Calculated properties

formula  space group  system  functional  remark  result  experiment
cubic Co3NiSi8  Pm-3m  neutral Vac_Si defect, relative to the pure elements, supercell of 24 atoms  DFT (PBE)  doubtful: it includes the strain energy of another functional's geometry  formation energy 2.11 eV  -
tetragonal hafnium oxide(100)  -  t_film = 7.2 Å  GLLB-SC  -  theoretical band gap 6.80 eV  bulk HfO2 (monoclinic, P21/c): band gap 5.7 eV
Ni3Sn  P63/mmc  -  optB88-vdW  -  theoretical band gap 0.00 eV  band gap 0 eV (metallic, no gap)
scheelite-type KO4I(001)  -  t_film = 9.7 Å  DFT-LDA  -  theoretical smallest direct gap 2.634 eV  -
RhAl3  Pm-3m  (111) surface, 11.1 Å film  DFT (PBE)  doubtful: it includes the strain energy of another functional's geometry  surface energy 0.61 J/m2  -
Fe6AlInC2  Fm-3m  -  r2SCAN meta-GGA  doubtful  bulk modulus 168 GPa  -
orthorhombic ordered W0.5Mo0.5O3  Pmc21  isolated sheet, 1-layer  rev-vdW-DF2  -  hole mass (harmonic mean over directions) 1.206 m_e  -
gallium selenide (GaSe)  -  neutral Vac_Se defect in a sheet, 36-atom supercell  r2SCAN meta-GGA  -  height between the outermost atoms 4.981 Å; mean outward shift of the defect site's first shell of neighbours -0.248 Å; largest shift of a host atom 0.301 Å  -